Computed values

vdW-DF gives Ti in P6/mmm (at 6 GPa) a theoretical band gap of 0.0 eV. In the lab, Ti (P63/mmc) at ambient pressure shows a band gap of 0 eV (a metal, no gap).
PBE predicts that Ruddlesden-Popper Ba₃Zr₂S₇ in I4/mmm (-2.4% biaxial strain in the (001) plane, other dimensions held) has a theoretical band gap of 0.5 eV. In the lab, unstrained Ba3Zr2S7 (P42/mnm) shows a band gap of 1.28 eV (single crystal, 295 K, photoluminescence peak).
HSE03 predicts that Mo₃TlTe₃ in P6₃/m has a theoretical band gap of 0.0 eV.
revPBE gives HfZrTi2Si2Ge2 in Pm (-3% biaxial strain in the (100) plane) a theoretical band gap of 0.0 eV.
HSE06@PBE predicts that Ga₃PAs₂ in P3m1 (-1.5% biaxial strain in the (0001) plane) has a theoretical band gap of 1.4 eV.
GW (G0W0 from PBE) gives HfGeO₄ (hafnium germanate) in P4̄m2 a theoretical band gap of 1.9 eV.
r2SCANh gives Ba₃HfTi₂O₉ in P4mm (-2% uniaxial strain along [001]) a theoretical band gap of 2.9 eV.
PBE0 gives Hg₃S₂Se in P3m1 (at 2 GPa) a theoretical band gap of 0.6 eV.
SCAN predicts that HfTiS₄ in P2₁/m has a theoretical band gap of 0.9 eV.
HSEsol gives cubic perovskite lead metastannate a theoretical band gap of 2.5 eV. In experiments on PbSnO3 (Fd-3m), the band gap is 2.8 eV (powder, UV-vis diffuse reflectance).
PBE+D3(BJ) gives WSSe in R3m a theoretical band gap of 0.8 eV. Measurements on WSSe (R3m) find an optical gap of 1.77 eV (film, 1 layer, 295 K, micro-photoluminescence peak).
GW (G0W0 from PBE) gives zincblende gallium nitride (+2.25% uniaxial strain along [001]) a theoretical band gap of 2.3 eV. Experimentally, unstrained GaN (F-43m) has a band gap of 3.28 eV.